Simulation summary

Task: estimate the r2SCAN meta-GGA result for Au2BiLa (space group P6_3/mmc).
Answer: shear modulus 16 GPa and Young's modulus 45 GPa

Task: estimate the HSE06 hybrid DFT result for RbGeBr3 (space group R3m).
Answer: computed least direct gap 1.27 eV

Task: estimate the r2SCAN meta-GGA result for Hf3LaN4 (space group P4/nmm) (treated as non-magnetic).
Answer: energy of formation -1.52 eV/atom

Experimentally, Sb2S3 (Pnma) has a band gap of 1.78 eV (direct).
Q: What does HSEsol give for stibnite antimony sulfide?
A: The computed band gap is 1.76 eV.

Q: What does HSE06 hybrid DFT give for tetragonal potassium azide?
A: The computed band gap is 5.52 eV.

Q: What does r2SCAN meta-GGA give for Al2EuZn2 (space group I4/mmm)?
A: The volume is 19.4 Å³/atom.

Q: What does r2SCAN meta-GGA give for CuFe3O6 (space group P2_1)?
A: The largest atomic moment is 3.71 μB, the magnetisation is 0.35 T and the lead of parallel spins over the best other order is -144 meV per magnetic atom.

Task: estimate the r2SCAN+U result for Li3Cu2FeO6 (space group C2/m).
Answer: largest atomic moment 3.99 μB

Task: estimate the r2SCAN+U result for CrNa2O3 (space group Cmc2_1) (remark: the magnetic order is undecided).
Answer: largest atomic moment 1.53 μB, magnetisation 0.29 T and lead of parallel spins over the best other order 0.0 meV per magnetic atom

Q: What does r2SCAN+U give for Cl3IMgV (space group P3m1)?
A: The energy of formation is -1.63 eV/atom.

Q: What does r2SCAN meta-GGA give for ZrNbGa (space group I4/mmm) (no spin)?
A: The density is 7.44 g/cm³, the cohesive energy is 5.50 eV/atom and the states at Fermi level is 0.86 per eV per atom.

Experiment gives FeNbO4 (P2/c) a volume of 10.82 Å³/atom (diffraction).
Task: estimate the r2SCAN+rVV10 result for wolframite-type iron(III) niobate.
Answer: volume 10.9 Å³/atom

Task: estimate the DFT (PBE) result for Mg2Nd2Ru (space group I4/mmm).
Answer: density 5.68 g/cm³, energy above competing phases 41 meV/atom and states at Fermi level 0.65 per eV per atom

Q: What does HSE06 hybrid DFT give for BiF2OTl (space group P4/nmm)?
A: The computed band gap is 4.29 eV.

Task: estimate the r2SCAN meta-GGA result for IrLa2MgO6 (space group P2_1/c).
Answer: density 7.89 g/cm³, energy above competing phases -21 meV/atom and cohesive energy 6.15 eV/atom

When CsSnCl3 (Pm-3m) is measured, the band gap is 2.83 eV (cubic perovskite, powder, 300 K, UV-visible diffuse reflectance). When CsSnCl3 (monoclinic, P21/c) is measured, the density is 3.46 g/cm³ (single crystal, X-ray density).
Task: estimate the HSEsol result for cubic cesium tin trichloride (space group Pm-3m).
Answer: computed least direct gap 1.06 eV, density 3.54 g/cm³ and energy above competing phases 21 meV/atom

Task: estimate the DFT (PBE) result for NiCl3 (space group R-3c).
Answer: net moment 0.25 μB/atom

Q: What does r2SCAN meta-GGA give for Ca2O8Pt3 (space group R-3m)?
A: The bulk modulus is 133 GPa.

Q: What does r2SCAN meta-GGA give for GaSiV6 (space group Pm-3)?
A: The density is 6.39 g/cm³, the cohesive energy is 4.81 eV/atom and the states at Fermi level is 1.01 per eV per atom.

Q: What does r2SCAN meta-GGA give for O4TcZn2 (space group P4_122)?
A: The volume is 11.1 Å³/atom.

Task: estimate the an optimally tuned hybrid result for KB5O7(OH)2·H2O (space group P21/c).
Answer: computed band gap 10.59 eV

When Se (R-3) is measured, the band gap is 1.9 eV (rhombohedral (Se6 rings)).
Q: What does r2SCAN+rVV10 give for selenium (Se) (space group R-3)?
A: The computed band gap is 1.42 eV.

Q: What does r2SCAN+D4 give for LiH2PO4·H2O (space group P1)?
A: The net moment is 0.00 μB/atom.

Task: estimate the r2SCAN meta-GGA result for CrFeO6Sr2 (space group Fm-3m).
Answer: net moment 0.34 μB/atom